First-principles data

When face-centered cubic Ni is calculated with PW91, the volume per atom is 11 Å3/atom. When it is measured, the volume is 10.94 Å³/atom (diffraction).
When SnS$_2$ (P6$_2$22) is calculated with DFT-PBE, the volume per atom is 37 Å3/atom.